At the r2SCAN+rVV10 level, ScGaAlN₃ in P3m1, no. 156 (applied [0001]–[112̄0] shear of +5.4%) shows an energy relative to the unstrained cell of 11.56 meV/atom and a shear stress of 6.941 GPa.
According to DFT (PBEsol), Al4TeSe5 in C2 has a mean electron mass of 0.09 electron masses.
According to hybrid DFT (HSE06), KAuPSe3 in C2/m (-1.2% uniaxial strain along [100]) has a lattice constant a of 12.35 Å, a lattice constant b of 7.418 Å, a lattice constant c of 8.161 Å, a density of 4.892 g/cm³, a mean distance to the nearest neighbour of 2.436 Å and a shortest distance from Se to its first shell of neighbours of 2.133 Å. When KAuPSe3 (C2/m) is measured, a = 12.289, b = 7.21, c = 8.107 Å (single crystal, 298 K, single-crystal X-ray diffraction, on the paper's own axes).
At the r2SCAN50 level, Ag₃AsS₄ in Pmn2₁, no. 31 shows a calculated band gap of 4.36 eV.
At the hybrid DFT (HSE06) level, wurtz-kesterite Cu₂ZnSiS₄ ((001)-plane biaxial strain: -4.5%, cell clamped out of plane) shows a calculated smallest direct gap of 3.252 eV, an energy relative to the unstrained cell of 50.29 meV/atom and a mean in-plane stress, positive in tension of -10.68 GPa. When unstrained Cu2ZnSiS4 (wurtz-stannite, Pmn21) is measured, the smallest direct gap is 3.39 eV (single crystal, E perpendicular to c, extrapolated to 0 K, piezoreflectance).
According to DD-PBE0, CdGeI₄ in C2/m, no. 12 has a calculated band gap of 2.73 eV.
At the TASK level, Rb₂Ag₂ZrSe₄ in C222, no. 21 (under an applied pressure of 2 GPa) shows an onset of strong absorption (10 per μm) of 3.386 eV, a reflectance at 589 nm of 15.81 %, a refractive index at 589 nm of 2.320, an extinction coefficient at 589 nm of 0.000, a refractive index at 193 nm of 1.853 and an extinction coefficient at 193 nm of 0.686.
According to DFT (PBEsol), ZnTe in P6422 (-1% biaxial strain in the (10-10) plane) has a mean electron mass of 0.06 electron masses. When unstrained ZnTe (F-43m) is measured, the electron mass is 0.13 m_e.
At the hybrid DFT (HSE06) level, RbZnAuTe₂ in Cmme, no. 67 ((010)-plane biaxial strain: +2.4%, cell clamped out of plane) shows a mean distance to the nearest neighbour of 2.902 Å, a shortest distance from Au to its first shell of neighbours of 2.602 Å and a longest distance from Au to its first shell of neighbours of 2.602 Å.
According to DFT (PBEsol), Sr₂AgBi in P4/mmm, no. 123 (ordered P4/mmm structure with 67% unlike-atom pairs) has a density of states within about 0.4 eV of the Fermi level of 0.346 states/eV per atom and an energy relative to the Fm-3m order of 58.39 meV/atom.
At the DFT (PBEsol) level, ScPtCuAl in F4̄3m, no. 216 shows a lowest optical phonon at the zone centre (negative if imaginary) of 87.62 cm⁻¹.
According to DFT (r2SCAN), Sr₃In₂O₅Se in P4/mmm, no. 123 has a shear modulus (Hill average) of 30.20 GPa, a Young's modulus (Hill average) of 81.24 GPa, an elastic constant C11 of 162.1 GPa, an elastic constant C12 of 111.2 GPa and an elastic constant C13 of 48.74 GPa.